Calculated properties

[vdW-DF3-opt1] alpha-FeSi2, uniaxially strained by +2% along [001] (remark: without LO-TO splitting): highest optical phonon frequency at Γ = 511 cm⁻¹
[rVV10] 1T-SnSe2 (space group P-3m1) (remark: doubtful: two programs disagree under rVV10): average κL at 300 K = 3.817 W m-1 K-1, c-axis phonon thermal conductivity κph at T = 300 K = 0.962 W m-1 K-1, isotropic average of the lattice thermal conductivity tensor at 300 K in the absence of isotopic disorder = 3.866 W m-1 K-1 [observed: thermal conductivity = 0.9 W/(m K) (single crystal, along c, 300 K, laser flash)]
[bond-order (force field)] wurtzite ZnTe (space group P63mc), +4.5% uniaxial strain along [0001]: atomic volume = 28 Å^3/atom [observed: unstrained ZnTe (P63mc): volume = 27.59 Å³/atom (diffraction)]
[DFT-LDA] tetragonal CaFe2Si2 (space group I4/mmm), +2% uniaxial deformation along [100], cell otherwise fixed: net magnetic moment μ = 0.5 μB/atom
[SCAN+rVV10] rhombohedral La2Se2S (space group R-3m): atomic volume = 32 Å^3/atom
[DFT-LDA] rhombohedral KNa2Au3SbP (space group R3m) (remark: without LO-TO splitting): highest optical phonon frequency at Γ = 338 cm⁻¹
[MACE-MPA-0 (machine-learned potential)] orthorhombic TiNi5 (space group Cmmm): Voigt–Reuss–Hill shear modulus = 89.18 GPa, isotropic Young's modulus in the Voigt–Reuss–Hill (VRH) scheme = 230.8 GPa, isotropic Poisson ratio (VRH) = 0.294, speed of sound (longitudinal, polycrystalline) = 6.107 km/s, transverse elastic wave velocity in the polycrystal = 3.299 km/s, Debye temperature ΘD from the average sound velocity = 485.3 K
[HSE12s] LaMo2Ga2C (space group P4/mmm), on the lattice of LaMo2Si2C (remark: without LO-TO splitting): highest optical phonon frequency at Γ = 598 cm⁻¹